{"compound": "intermetallic Ba2Sr7", "space_group": "P-3m1", "method": "HSE06 hybrid DFT", "theoretical bandgap [eV]": 0.00}
{"compound": "(100) Zr3SiN surface", "space_group": "Cmcm", "system": "3.4 Å film", "method": "HSEsol", "vacuum work function [eV]": 3.21}
{"compound": "intermetallic NbW5Mo2", "space_group": "C2/m", "system": "neutral W vacancy (V_{W}) (next to 2 Nb and 6 W), 24-atom cell", "method": "HISS", "electronic DOS in a window of about ±0.4 eV centered on the Fermi energy [states/eV per atom]": 0.405}
{"compound": "(001) intermetallic ScPtAl surface", "space_group": "Pnma", "system": "7.5 Å film", "method": "HSE12s+SOC", "electronic DOS in a window of about ±0.2 eV centered on the Fermi energy [states/eV per atom]": 0.450}
{"compound": "Mg2CrMn3S8 (magnesium chromium manganese sulfide)", "space_group": "R-3m", "system": "substitutional P on the S site (P_{S}) (next to 1 Mg and 3 Mn), 1 in 16", "method": "DFT (PBEsol)", "electronic DOS in a window of about ±0.4 eV centered on the Fermi energy [states/eV per atom]": 0.581, "spin polarization near the Fermi level [%]": -65.05, "net spin magnetic moment per cell [μB]": 19.37, "maximum spin magnetic moment on a single atom [μB]": 2.646}
{"compound": "cubic quadruple perovskite LaMn7O12", "system": "neutral O vacancy (V_{O}), 40-atom cell, from the pure elements", "method": "r2SCAN meta-GGA", "formation energy E_f [eV]": 4.27}
{"compound": "(110) intermetallic Ti4FePd3 surface", "space_group": "P4/mmm", "system": "4.0 Å film", "method": "r2SCAN meta-GGA", "remark": "doubtful", "average nearest-neighbor distance [Å]": 2.602, "geometric slab thickness excluding atomic radii [Å]": 2.217, "shortest interatomic distance d_min [Å]": 2.476}
{"compound": "Ta2WMo3N4", "space_group": "P4mm", "system": "O substituting for N (site 2 of 4), 1 in 16", "method": "r2SCAN meta-GGA", "substitution energy E_sub [eV]": -0.71}
{"compound": "6R-TaSe2", "space_group": "R3m", "method": "optB88-vdW", "electronic DOS in a window of about ±0.4 eV centered on the Fermi energy [states/eV per atom]": 0.582}
{"compound": "Pt4S3Se5", "system": "two-dimensional structure", "method": "r2SCAN meta-GGA", "remark": "doubtful", "CBM depth below vacuum [eV]": 4.20}
{"compound": "Sc6ZnSnN8 (scandium zinc tin nitride)", "space_group": "P-42m", "system": "substitutional Y on the Sc site (Y_{Sc}) (site 2 of 3), 1 in 12", "method": "DFT (PBEsol)", "substitution energy E_sub [eV]": 0.56}
{"compound": "In6N5As", "space_group": "P31m", "system": "neutral As-on-In antisite defect (As_{In}) (site 1 of 3), 36-atom cell, from the pure elements", "method": "r²SCAN+SOC", "remark": "doubtful", "formation energy E_f [eV]": 2.68}
{"compound": "MgTeMoO6", "space_group": "P21212", "system": "sheet, 2 layers", "method": "r2SCAN meta-GGA", "ionization potential [eV]": 8.18}
{"compound": "Y4SiAs2Se", "space_group": "I-4m2", "system": "(100) surface, 14.3 Å film", "method": "DFT-LDA", "electronic DOS in a window of about ±0.2 eV centered on the Fermi energy [states/eV per atom]": 0.176}
{"compound": "intermetallic ScNi4Au", "space_group": "F-43m", "system": "neutral Au vacancy (V_{Au}), 24-atom cell, from the pure elements", "method": "HSE06 hybrid DFT", "remark": "doubtful: it includes the strain energy of another functional's geometry", "formation energy E_f [eV]": 2.38}
{"compound": "rock-salt CdTe", "space_group": "Fm-3m", "method": "r2SCAN meta-GGA", "cell volume per atom [A^3/atom]": 28.2, "lab value": "CdTe (F-43m): volume = 34.01 Å³/atom (diffraction)"}